First-principles data

Q: What does r²SCAN give for ordered Ge₀.₇₅Si₀.₂₅O₂ (space group Immm)?
A: The ρ is 5.80 g/cm^3, the signed distance to the hull of all other phases (positive above) is 53 meV/atom and the cohesive energy Ec is 5.32 eV per atom.

Task: estimate the HSE result for zinc sulfide (ZnS) (space group Pa-3).
Answer: high-frequency dielectric constant 6.14, lowest zone-centre optical mode frequency 76 cm⁻¹ and wavenumber of the highest vibrational mode at the Brillouin zone center with TO–LO splitting 341 cm⁻¹
Measurements on ZnS (phase not stated) find an electronic permittivity of 5.13 (square of refractive index).

Task: estimate the r2SCAN+rVV10 result for BiTlPt₂Ba₆ (space group Amm2).
Answer: bulk modulus B 26 GPa

Task: estimate the r²SCAN result for Al₁₀Ga₂InSb₁₁As₂ (space group C2).
Answer: modulus of rigidity 33 GPa and tensile modulus 84 GPa

Task: estimate the a thermal average over PBEsol's bands (fitted to HSE06's, with spin-orbit coupling) result for As2Te2S (space group R-3m).
Answer: n-type conductivity effective mass from HSE06 bands 0.139 m₀

Task: estimate the an optimally tuned hybrid (PBE-based) result for SnHfO₄ (space group P2₁2₁2).
Answer: tuned short-range exact-exchange admixture 25.5 % and Wannier spread Ω of the orbital used for tuning 0.95 Å²

Q: What does r²SCAN give for Zr₆S (space group F222)?
A: The lowest zone-centre optical mode frequency is 36 cm⁻¹ and the maximum zone-center phonon frequency without the nonanalytic correction is 375 cm⁻¹.

Q: What does HSE give for Ga₂MnGeN₄ (space group I-42m)?
A: The computed energy gap is 2.37 eV.

Q: What does r2SCAN+rVV10 give for PbGe₂Te₃ (space group P3m1)?
A: The ρ is 6.94 g/cm^3, the signed distance to the hull of all other phases (positive above) is 45 meV/atom and the cohesive energy Ec is 3.29 eV per atom.

Task: estimate the r2SCAN+U result for Ti₄Cu₃Li₂Na₃O₁₂ (space group C2/m).
Answer: V/N 10.8 A^3/atom

Task: estimate the r²SCAN result for Ca2Al3Zr14N19 (space group R3m).
Answer: computed energy gap 0.00 eV

Task: estimate the r2SCAN+rVV10 result for Hg₂GeTe₄ (space group I-4) (temperature: 300).
Answer: c-axis lattice thermal conductivity at room temperature from the Boltzmann transport equation with r2SCAN 0.79 W/mK
When it is measured, the thermal conductivity is 1 W/(m K) (polycrystal, 323 K, less the electrons' part).

Q: What does HSE give for BiSnPtIr₂Hf₂ScTe (space group Imm2)?
A: The computed direct gap Eg^dir is 0.41 eV.

Q: What does r2SCAN+rVV10 give for Mo₃V₂O₁₄ (space group P3)?
A: The ρ is 3.52 g/cm^3, the signed distance to the hull of all other phases (positive above) is 62 meV/atom and the cohesive energy Ec is 5.75 eV per atom.

Q: What does r2SCAN+rVV10, with independent particles give for indium bismuthide (InBi) (space group P4/nmm)?
A: The thin-film extinction coefficient (k) at λ = 248 nm is 2.90 and the film RI at 248 nm is 0.94.

Task: estimate the r²SCAN result for DyNaF₄ (space group Pnma).
Answer: bulk modulus B 80 GPa

Q: What does Boltzmann equation in PBEsol give for lithium vanadium disulfide (LiVS₂) (space group R3m) (temperature: 300)?
A: The average lattice thermal conductivity at room temperature from the Boltzmann transport equation (PBEsol) is 12.63 W/mK, the lowest directional κL at room temperature from the PBEsol phonon Boltzmann transport equation is 3.67 W/mK, the ratio of highest to lowest directional lattice thermal conductivity at room temperature from the Boltzmann transport equation with PBEsol is 4.67, the PBEsol-BTE average phonon linewidth normalized by frequency at room temperature is 1.38 % and the fraction of lattice thermal conductivity due to wave-like tunneling at room temperature from the Boltzmann transport equation with PBEsol is 1.53 %.

Task: estimate the r²SCAN result for Au₃CuO₆ (space group P1).
Answer: magnetic moment 0.00 μ_B/atom

Q: What does HSE give for monoclinic AlGaO₃?
A: The high-frequency dielectric constant is 3.24, the lowest zone-centre optical mode frequency is 122 cm⁻¹ and the wavenumber of the highest vibrational mode at the Brillouin zone center with TO–LO splitting is 857 cm⁻¹.

Task: estimate the a learned potential, Reuss's bound at 300 K, on a structure that the potential relaxed and DFT didn't result for VSrCs₂F₆ (space group Fm-3m).
Answer: bulk modulus in the Reuss approximation at room temperature computed with a machine-learned force field 56.6 GPa

Q: What does HSE give for Be₃SeS₂ (space group Cmc2₁) (temperature: 300)?
A: The HSE06 BTE lattice thermal conductivity κL in the best-conducting direction at room temperature is 57.71 W/mK, the Tr(κL)/3 of the isotope-pure crystal at room temperature from the phonon Boltzmann equation with HSE06 is 60.94 W/mK, the Γ_4ph/Γ_total of heat-carrying modes (300 K, BTE, HSE06) is 3.1 %, the mean free path above which phonons carry half of the heat at room temperature (Boltzmann transport, HSE06) is 279.1 nm, the lattice thermal conductivity along the a axis at room temperature from the Boltzmann transport equation with HSE06 is 48.14 W/mK and the lattice thermal conductivity along the b axis at room temperature from the Boltzmann transport equation with HSE06 is 50.37 W/mK.

Task: estimate the HSE06+D3 result for RuAl2 (space group P63/mmc).
Answer: magnetic moment 0.00 μ_B/atom

Task: estimate the r²SCAN result for Nb₈Sn₃K₄O₂₄ (space group R3m).
Answer: RMS Fermi velocity vF,rms 3.62 10⁵ m/s

Q: What does r²SCAN give for beta-NaFeO2-type magnesium silicon nitride?
A: The magnetic moment is 0.00 μ_B/atom.

Task: estimate the r²SCAN result for TaGdO₃ (space group P2₁).
Answer: ρ 9.91 g/cm^3, signed distance to the hull of all other phases (positive above) 49 meV/atom and cohesive energy Ec 7.34 eV per atom

Task: estimate the r²SCAN result for Ta₃Y₂SmO₁₂ (space group P2/c).
Answer: high-frequency dielectric constant 4.31, lowest zone-centre optical mode frequency 52 cm⁻¹, wavenumber of the highest vibrational mode at the Brillouin zone center with TO–LO splitting 832 cm⁻¹, lowest polar phonon frequency 154 cm⁻¹ and static birefringence 1.04

Task: estimate the r²SCAN result for AlZnKS₃ (space group Cc).
Answer: ΔEf -1.27 eV per atom

Task: estimate the r²SCAN result for rock-salt ThN (space group Fm-3m).
Answer: ρ 11.83 g/cm^3, signed distance to the hull of all other phases (positive above) -94 meV/atom, cohesive energy Ec 7.09 eV per atom and density of states at the Fermi level 0.51 per eV per atom
In the lab, ThN (Fm-3m) shows a density of 11.9 g/cm³ and a cohesive energy of 1426 kJ/mol (heats of formation).

Q: What does Boltzmann transport with scattering in proportion to the density of states (r2SCAN's bands fitted to HSE06's, with spin-orbit coupling) give for AuBr (space group F-43m)?
A: The n-type Seebeck coefficient S (n = 10²⁰ cm⁻³, T = 300 K, scattering rate ∝ DOS) is -3 μV K⁻¹ and the p-type Seebeck coefficient S (10²⁰ cm⁻³, 300 K, DOS-proportional scattering) is 126 μV K⁻¹.

Task: estimate the r2SCAN+U result for VP₂O₆ (space group C2/c).
Answer: ρ 3.30 g/cm^3 and signed distance to the hull of all other phases (positive above) 16 meV/atom

Q: What does DD-r2SCANH with spin-orbit coupling give for TiZr₂HfO₈ (space group P2₁)?
A: The Eg^dir − Eg (DD-r2SCANH) is 0.01 eV.

Task: estimate the r²SCAN result for CrB-type calcium monosilicide (space group Cmcm).
Answer: lowest principal value of ρe-ph at room temperature from the r2SCAN functional 23.69 micro-ohm cm, resistivity anisotropy ρ_max/ρ_min (r2SCAN) 2.89, phonon-limited resistivity at 77 K from the Ziman formula (r2SCAN) 3.74 micro-ohm cm, r2SCAN phonon-limited TCR at room temperature 0.392 % per K, electron transport lifetime τtr at room temperature (Drude model, r2SCAN) 18.1 fs and intraband plasma energy at the r2SCAN level 2.71 eV